First-principles data

We ran MACE-MPA-0 (machine-learned potential) on hexagonal KCo2In9 in P6/mmm, hexagonal (-1.5% equibiaxial strain in (10-10)) and found that its mean atomic volume is 24.2 A^3/atom. Measurements on unstrained KCo2In9 (P6/mmm) find a volume of 23.63 Å³/atom (293 K, diffraction).
We ran PBEsol+D3 on rhombohedral MgSiO3 in R32, rhombohedral (+1.2% strain applied along the [1-100] axis) and found that its CBM effective mass is 0.36 m_0.
When tetragonal MnCoPt3Ni3 in P4mm, tetragonal is calculated with SevenNet-l3i5 (machine-learned potential), the mean atomic volume is 13.3 A^3/atom.
We ran DFT (r2SCAN) on monoclinic WMoP3N in Cm, monoclinic and found that its D(E) averaged from about 0.2 eV below to about 0.2 eV above EF is 0.166 states/eV per atom.
We ran DFT-LDA on cubic IrO2 in Pa-3, cubic (remark: doubtful: it includes the strain energy of another functional's geometry) and found that its relative energy (rutile phase = 0) is 64.85 meV per atom.
We ran DFT (PBEsol) on orthorhombic Sr3ZrTi2O9 in Cmmm, orthorhombic (remark: doubtful: it includes the strain energy of another functional's geometry) and found that its E_f is -3.26 eV per atom.
When rhombohedral B5P3Sb2 in R3m, rhombohedral is calculated with DFT (PBEsol), the E_f is 0.04 eV per atom.
We ran DFT (PBE) on tetragonal SnSiGe2 in P-4m2, tetragonal (+0.75% equibiaxial strain in (100)) and found that its D(E) averaged from about 0.2 eV below to about 0.2 eV above EF is 0.031 states/eV per atom, its E(ε) − E(0) is 1.030 meV per atom and its half-trace of the in-plane stress tensor (compression negative) is 0.918 GPa.
We ran DFT-LDA on 2H-MoTe2 in P63/mmc (+2.4% uniaxial strain along [1-100]) and found that its mean atomic volume is 24.4 A^3/atom. Experimentally, unstrained MoTe2 (P63/mmc) has a volume of 24.96 Å³/atom (diffraction).
When cubic Hf4C3N in Pm-3m, cubic is calculated with DFT (r2SCAN), the mean atomic volume is 12.2 A^3/atom.
We ran DFT (r2SCAN) on cubic TiNbCo4 in F-43m, cubic (remark: doubtful) and found that its mean atomic volume is 12.7 A^3/atom.
When Y2HfGeO7 in Cm is calculated with MACE-MPA-0 (machine-learned potential), the E_f is -3.11 eV per atom.
When wurtzite CdSe in P6_3mc, hexagonal (+0.8% equibiaxial strain in (11-20)) is calculated with PBE+D3(BJ), the lowest zone-centre optic mode frequency (negative when imaginary) is 27.69 cm-1.
When orthorhombic TiNbN2 in Pmm2, orthorhombic is calculated with DFT (PBEsol), the lowest zone-centre optic mode frequency (negative when imaginary) is 222.6 cm-1.
We ran PET-MAD-S 1.6 (machine-learned potential) on WSi3C4 in P3m1 and found that its lowest zone-centre optic mode frequency (negative when imaginary) is 108.8 cm-1.
When Ba4Fe6ReO16 in C2 is calculated with DFT (r2SCAN), the maximum spin magnetic moment on a single atom is 3.940 μ_B.